In experiments on Si (Fd-3m) at ambient pressure, the highest zone-centre phonon is 520 cm⁻¹ (Raman scattering). At the WC level, Si (Ia-3) (at 4 GPa) (remark: without LO-TO splitting) shows a highest zone-center phonon frequency of 493 cm-1.
According to PBEsol, orthorhombic ordered K₀.₅Na₀.₅CuBr₂ (No. 23) has a bulk modulus of 12 GPa.
According to r2SCAN, tetragonal AgCd₂AlSe₄ (silver cadmium aluminum selenide) (No. 121) has a density of 5.253 g/cm³, a mean distance to the nearest neighbour of 2.496 Å, a lattice constant a of 6.075 Å, a lattice constant c of 11.57 Å and a mean distance from the Al site to its 4 nearest neighbours of 2.399 Å.
At the LDA (VWN) level, orthorhombic Na₃H₂F (No. 71) shows a mean electron effective mass of 0.51 m_e.
According to r2SCAN, monoclinic Sr₂ZnSi₃ (strontium zinc silicide) (No. 8) has a density of states within about 0.2 eV of the Fermi level of 0.209 states/eV per atom.
At the PBEsol level, orthorhombic Y₂RuPdZn intermetallic (No. 44) shows a density of states within about 0.2 eV of the Fermi level of 0.551 states/eV per atom, a shear modulus (Hill average) of 35.94 GPa, a Young's modulus (Hill average) of 97.18 GPa, a Poisson's ratio (Hill average) of 0.352, a longitudinal speed of sound in a polycrystal of 4.545 km/s and a transverse speed of sound in a polycrystal of 2.171 km/s.
At the TPSS level, SrMgTl2 (Fm-3m) shows a formation energy of -0.30 eV/atom.
At the LAK level, hexagonal Nb₂CSb (No. 194) (constrained to the Hf₂CSb lattice) shows a density of states within about 0.2 eV of the Fermi level of 0.688 states/eV per atom.
At the PBEsol level, rhombohedral YInS₂ (yttrium indium sulfide) (No. 166) shows a volume of 24.5 Å³/atom.
At the LDA level, BiGaO3 (Cm) (at 12 GPa) shows a long-wavelength refractive index (mean over directions) of 2.452.
According to PBEsol, orthorhombic RbNbTe₃ (rubidium niobium telluride) (No. 36) has a formation energy of -0.58 eV/atom.
According to PBEsol, monoclinic ordered In₀.₂₅Al₀.₇₅P₀.₅Sb₀.₅ (No. 8) (strained +1.5% in shear between [010] and [001]) has a lowest optical phonon at the zone centre (negative if imaginary) of 41.57 cm⁻¹.
At the PBEsol+D3 level, monoclinic Rb₄AuI₂Cl (No. 10) shows a formation energy of -1.48 eV/atom.
According to HSE06, Be5STe4 (R3m) has a volume of 20.7 Å³/atom.
At the rev-vdW-DF2 level, monoclinic PtSSe (No. 12) ((100) plane strained biaxially by +1.2%) shows a calculated smallest direct gap of 0.779 eV.
At the LDA level, In5P4Sb (I-4m2) (-2% biaxial strain in the (001) plane) shows a calculated band gap of 0.00 eV.
According to PBEsol, tetragonal Rb₂NaAuO (rubidium sodium gold oxide) (No. 123) has a formation energy of -0.67 eV/atom.
At the rev-vdW-DF2 level, monoclinic AlBN₂ (No. 6) ((100) plane strained biaxially by +1.2%) (remark: without LO-TO splitting) shows a highest zone-center phonon frequency of 1394 cm-1.
According to PBEsol, tetragonal BaEu₄Li intermetallic (No. 123) has a formation energy of 0.03 eV/atom.
At the PET-OMAD-S (machine-learned potential) level, InAlGaAs2P (Cm) shows a longitudinal speed of sound in a polycrystal of 4.851 km/s, a transverse speed of sound in a polycrystal of 2.661 km/s and an elastic Debye temperature of 307.6 K.
At the r2SCAN level, orthorhombic FrK₃Br₄ (francium potassium bromide) (No. 65) shows a calculated band gap of 4.68 eV.
At the PBEsol level, Ga2BiSbS4 (P2) shows a calculated band gap of 0.00 eV.
At the r2SCAN level, cubic Ca₂PtAu intermetallic (No. 225) shows a bulk modulus of 66 GPa.
At the r2SCAN level, chalcopyrite copper aluminum sulfide (No. 122) ((110) plane strained biaxially by +1.5%) shows a lowest optical phonon at the zone centre (negative if imaginary) of 80.81 cm⁻¹.
At the HSE06 level, trigonal CaSn₂Se₃ (calcium tin selenide) (No. 164) (remark: without LO-TO splitting) shows a highest zone-center phonon frequency of 211 cm-1.
At the HSE12+SOC level, monoclinic Ag₃CuAl₂ intermetallic (No. 6) shows a calculated band gap of 0.00 eV.
Experiment gives ZrSiO4 (I41/amd) a volume of 10.86 Å³/atom (diffraction). At the HSEsol level, ZrSiO4 (I41/amd) shows a volume of 10.7 Å³/atom.
At the GFN1-xTB (tight binding) level, PbGe3Si8 (P3m1) shows a density of states within about 0.4 eV of the Fermi level of 0.180 states/eV per atom.
According to PBEsol, orthorhombic ZrFe₃Co₂ intermetallic (No. 44) has a Poisson's ratio (Hill average) of 0.307, a longitudinal speed of sound in a polycrystal of 5.907 km/s, a transverse speed of sound in a polycrystal of 3.119 km/s and an elastic Debye temperature of 447.8 K.
At the HSE12s level, tetragonal CaIr₂SiGe (No. 107) shows a calculated band gap of 0.00 eV.
According to PBEsol, tetragonal TaHfW₄Mo₂ intermetallic (No. 115) has a density of states within about 0.2 eV of the Fermi level of 0.554 states/eV per atom, a shear modulus (Hill average) of 110.9 GPa, a Young's modulus (Hill average) of 292.0 GPa, an elastic constant C11 of 406.0 GPa, an elastic constant C12 of 213.5 GPa and an elastic constant C13 of 177.7 GPa.
According to GAM, monoclinic Ba₃Zn₂P₄ (barium zinc phosphide) (No. 12) has a formation energy of -0.50 eV/atom.